Simulation summary

## Si3GeSn2 [I-4m2], +3% (001) biaxial strain
PET-OMat-S (machine-learned potential) results
mean lattice thermal conductivity at 300 K: 40.16 W/(m K)
lattice thermal conductivity across the c axis at 300 K: 46.03 W/(m K)
mean lattice thermal conductivity at 300 K with a single isotope of each element: 50.04 W/(m K)

## indium aluminum nitride (InAl2N3) [P-3m1], [1-100] axis strained uniaxially by +3%
PET-OMat-S (machine-learned potential) results
mean lattice thermal conductivity at 300 K: 6.188 W/(m K)
lattice thermal conductivity across the c axis at 300 K: 6.418 W/(m K)
lattice thermal conductivity along the c axis at 300 K: 5.726 W/(m K)
mean lattice thermal conductivity at 300 K with a single isotope of each element: 6.190 W/(m K)

## magnesium telluride [Fm-3m]
PET-OMAD-S+D3(BJ) (machine-learned potential) results
mean lattice thermal conductivity at 300 K: 7.461 W/(m K)
mean lattice thermal conductivity at 300 K with a single isotope of each element: 7.709 W/(m K)

## Cd3S2Te [R3m]
PET-OMAD-S (machine-learned potential) results
mean lattice thermal conductivity at 300 K: 3.989 W/(m K)
lattice thermal conductivity across the c axis at 300 K: 4.502 W/(m K)
lattice thermal conductivity along the c axis at 300 K: 2.963 W/(m K)
mean lattice thermal conductivity at 300 K with a single isotope of each element: 4.062 W/(m K)

## copper indium ditelluride [R3m]
PET-MAD-S 1.6 (machine-learned potential) results
mean lattice thermal conductivity at 300 K: 3.688 W/(m K)
lattice thermal conductivity across the c axis at 300 K: 4.312 W/(m K)
lattice thermal conductivity along the c axis at 300 K: 2.442 W/(m K)
mean lattice thermal conductivity at 300 K with a single isotope of each element: 3.709 W/(m K)
expt.: CuInTe2 (chalcopyrite, I-42d): thermal conductivity 4.9 W/(m K) (300 K)

## cadmium zinc sulfide (CdZnS2) [P6_3mc]
r²SCAN results
mean lattice thermal conductivity at 300 K: 9.315 W/(m K)
lattice thermal conductivity across the c axis at 300 K: 9.766 W/(m K)
lattice thermal conductivity along the c axis at 300 K: 8.412 W/(m K)
mean lattice thermal conductivity at 300 K with a single isotope of each element: 9.784 W/(m K)

## alpha-sodium aluminum dioxide [R-3m]
PET-MAD-S 1.6 (machine-learned potential) results
mean lattice thermal conductivity at 300 K: 21.49 W/(m K)
lattice thermal conductivity across the c axis at 300 K: 25.92 W/(m K)
lattice thermal conductivity along the c axis at 300 K: 12.64 W/(m K)
mean lattice thermal conductivity at 300 K with a single isotope of each element: 21.51 W/(m K)

## AgAlO2 [P63/mmc], +1.5% uniaxial strain along [1-100]
PET-OMAD-S+D3(BJ) (machine-learned potential) results
mean lattice thermal conductivity at 300 K: 43.35 W/(m K)
lattice thermal conductivity across the c axis at 300 K: 46.84 W/(m K)
lattice thermal conductivity along the c axis at 300 K: 36.38 W/(m K)
mean lattice thermal conductivity at 300 K with a single isotope of each element: 43.90 W/(m K)

## zabuyelite (dilithium carbonate)
PET-OMAD-S (machine-learned potential) results
mean lattice thermal conductivity at 300 K: 5.750 W/(m K)
mean lattice thermal conductivity at 300 K with a single isotope of each element: 5.783 W/(m K)
expt.: thermal conductivity 1.463 W/(m K) (solid)

## zinc-blende boron monophosphide, [001] axis strained uniaxially by -3.6%
PET-OMAD-S (machine-learned potential) results
mean lattice thermal conductivity at 300 K: 488.2 W/(m K)
lattice thermal conductivity across the c axis at 300 K: 507.2 W/(m K)
lattice thermal conductivity along the c axis at 300 K: 450.3 W/(m K)
mean lattice thermal conductivity at 300 K with a single isotope of each element: 544.6 W/(m K)
expt.: unstrained BP (F-43m): thermal conductivity 540 W/(m K), thermal conductivity 350 W/(m K) (300 K); unstrained BP (zincblende, F-43m): thermal conductivity 4.6 W/(cm K), or 460 W/(m K)

## ScSbSe3 [P2_1/m]
PET-OMAD-S+D3(BJ) (machine-learned potential) results
remark: doubtful
mean lattice thermal conductivity at 300 K: 2.136 W/(m K)
mean lattice thermal conductivity at 300 K with a single isotope of each element: 2.148 W/(m K)

## cadmium mercury sulfide (CdHgS2) [I-42d]
GGA-PBEsol results
remark: doubtful: two programs disagree under PBEsol
mean lattice thermal conductivity at 300 K: 1.636 W/(m K)
lattice thermal conductivity across the c axis at 300 K: 1.601 W/(m K)
mean lattice thermal conductivity at 300 K with a single isotope of each element: 1.648 W/(m K)

## cubic cadmium peroxide [Pa-3]
PET-MAD-S 1.6 (machine-learned potential) results
mean lattice thermal conductivity at 300 K: 9.330 W/(m K)
mean lattice thermal conductivity at 300 K with a single isotope of each element: 9.524 W/(m K)

## zinc-blende indium monoantimonide, under an applied pressure of 2 GPa
GGA-PBEsol results
mean lattice thermal conductivity at 300 K: 13.11 W/(m K)
mean lattice thermal conductivity at 300 K with a single isotope of each element: 13.19 W/(m K)
expt.: InSb (F-43m): thermal conductivity 0.16 W/(cm K) (300 K, lattice part, n-type)

## magnesium zinc selenide (MgZnSe2) [P-4m2], 3/3 superlattice
r²SCAN results
mean lattice thermal conductivity at 300 K: 12.52 W/(m K)
lattice thermal conductivity across the c axis at 300 K: 14.17 W/(m K)
lattice thermal conductivity along the c axis at 300 K: 9.224 W/(m K)
mean lattice thermal conductivity at 300 K with a single isotope of each element: 13.29 W/(m K)

## wurtzite zinc monosulfide, under an applied pressure of 2 GPa
PET-OMat-S (machine-learned potential) results
mean lattice thermal conductivity at 300 K: 37.84 W/(m K)
lattice thermal conductivity across the c axis at 300 K: 38.21 W/(m K)
lattice thermal conductivity along the c axis at 300 K: 37.10 W/(m K)
mean lattice thermal conductivity at 300 K with a single isotope of each element: 42.70 W/(m K)
expt.: ZnS (F-43m) at ambient pressure: thermal conductivity 27 W/(m K) (m-ZnS grade); ZnS (phase not stated) at ambient pressure: thermal conductivity 0.27 W/(cm K) (300 K, pulse method); ZnS (wurtzite, P63mc) at ambient pressure: thermal conductivity 27 W/(m K) (in the basal plane)